moganite (SiO2) [C2/c], -3% uniaxial strain along [100] by r2SCAN meta-GGA => unit-cell parameter a 13.39 Å, unit-cell parameter b 4.883 Å, unit cell dimension c 8.635 Å, density ρ 2.690 g/cc, mean distance to the closest neighbouring atom 1.610 Å, minimum distance from O to its nearest neighbors 1.607 Å [experiment: unstrained SiO2 (amorphous, fused quartz glass): density 2.2 g/cm³ (293 K)]
Hf3Mo2C2N3 [R3m], under 2.5 GPa by HSE06 hybrid DFT => DOS within ~0.2 eV of EF 0.303 states/eV per atom
orthorhombic MgSiN2 [Pna21], at 6 GPa by GGA-PBEsol => average electron effective mass 0.37 mₑ
Pt5CuP [P4/mmm], +0.75% biaxial strain in the (001) plane by r2SCAN meta-GGA => V/N 15.0 Å³ per atom
TaNbAu8Ag2 [P4/mmm], +1.5% [001] uniaxial strain by WC => calculated bandgap energy 0.00 eV
TaW2N3 [R32] by HSE06 hybrid DFT => V/N 10.2 Å³ per atom
As2SSe2 [R-3m], [11-20] axis strained by +2.4%, remaining dimensions unchanged by LAK => average electron effective mass 0.19 mₑ
wurtzite ZnTe [P63mc], -0.8% biaxial strain in the (10-10) plane by GGA-PBEsol => V/N 27.7 Å³ per atom [experiment: unstrained ZnTe (P63mc): volume 27.59 Å³/atom (diffraction)]
rubidium manganese trichloride [Pm-3m] by MACE-MPA-0 (machine-learned potential) => V/N 26.3 Å³ per atom
LaHfBiO6 [P312] by GGA-PBEsol => incompressibility 125 GPa
Ta4MoIr3 [I4/mmm] by r2SCAN+SOC (remark: doubtful: it includes the strain energy of another functional's geometry) => ΔEf -0.41 eV atom⁻¹
Mg2Pb2P3As [C2], on the lattice of Mg2Sn2P3As by r2SCAN meta-GGA => Debye temperature from elastic constants 240.7 K
AuBSe2 [I-42d] by evGW0@PBEsol => calculated direct gap Eg,dir 1.404 eV, median energy of optical transitions 4.706 eV
Ti2Co [I4/mmm], +1.2% [110] uniaxial strain by LDA (VWN) => DOS within ~0.2 eV of EF 0.958 states/eV per atom, mean Fermi velocity ⟨vF⟩ 2.590 10⁵ m/s, max. atomic spin moment ms 0.000 μB
CaPdAl2Ge [I4mm] by GGA-PBEsol => calculated bandgap energy 0.00 eV
Ca2ScAgS4 [P2/m], [100] axis strained by +2.4%, remaining dimensions unchanged by HSE06 hybrid DFT => mean distance to the closest neighbouring atom 2.710 Å, minimum distance from Ca to its nearest neighbors 2.776 Å, longest Ca bond length in the first coordination shell 2.977 Å